Calculations on rhombohedral HfSi$_{6}$C$_{7}$ [No. 160] with r²SCAN+rVV10 yield a formation energy of -0.3 eV per atom.
With r²SCAN+D4, we obtain for a two-dimensional crystal of Ga₄TeSeS₂ (remark: doubtful) an ionization energy of 5.5 eV.
Calculations on ZrSiC2 [P63mc] (-2.25% uniaxial strain along [0001]) with r²SCAN+D3(BJ) yield a hole mass (harmonic mean over directions) of 0.772 m_e, an energy relative to the unstrained cell of 6.866 meV/atom and a uniaxial stress, positive in tension of -7.348 GPa.
With GGA-PBE, we obtain for β-cristobalite silicon dioxide [No. 122] (+1% biaxial strain in the (001) plane) a lowest optical phonon at the zone centre (negative if imaginary) of 110.2 cm⁻¹, a mean electronic relative permittivity of 2.181, a long-wavelength refractive index (mean over directions) of 1.477 and a birefringence (extraordinary less ordinary index) of 0.000. In the lab, unstrained SiO2 (amorphous) shows an electronic permittivity of 2.25 and a refractive index of 1.46 (infrared). In the lab, unstrained SiO2 (quartz, P3121) shows a size of the birefringence of 0.009 (approximate value).
With DFT-LDA, we obtain for trigonal Zr$_{2}$HfS$_{6}$ [No. 164] (remark: doubtful: it includes the strain energy of another functional's geometry) a formation energy of -1.7 eV per atom.
Calculations on an atomically thin sheet of WMoS$_{4}$ (+1.5% biaxial strain in its plane) with GFN1-xTB (tight binding) yield an energy relative to the unstrained cell of 5.090 meV/atom and a mean in-plane stress, positive in tension of 1.740 N/m.
With GGA-PBE, we obtain for MnP-type NiSi [Pnma] (+2.4% uniaxial strain along [001], other dimensions held) a density of states within about 0.2 eV of the Fermi level of 0.312 states/eV per atom, an energy relative to the unstrained cell of 4.837 meV/atom and a uniaxial stress, positive in tension of 5.115 GPa.
With r²SCAN, we obtain for CdSn2O3 [C2/m] (+1.2% uniaxial strain along [010]) a longest distance from Sn to its first shell of neighbours of 2.224 Å and a mean transverse strain of -0.276 %.
With PET-OMat-S (machine-learned potential), we obtain for monoclinic Ti$_{2}$ZrHfN$_{2}$ [No. 4] (-1.2% biaxial strain in the (010) plane) a volume of 14 Å³ per atom.
With PET-OMat-S (machine-learned potential), we obtain for tetragonal Fe$_{2}$YSi$_{2}$ [No. 139] (+2% biaxial strain in the (001) plane) a volume of 15 Å³ per atom.
With r²SCAN, we obtain for L12 FePt$_{3}$ a formation energy of -0.3 eV per atom. Experimentally, FePt3 (Pm-3m) has a formation enthalpy of -82.6 kJ/mol, or -0.214 eV per atom (give or take 0.024).
With GGA-PBE, we obtain for tetragonal ZrHfSr$_{2}$O$_{6}$ [No. 127] (-1.2% biaxial strain in the (001) plane) an electron effective mass of 0.70 electron masses.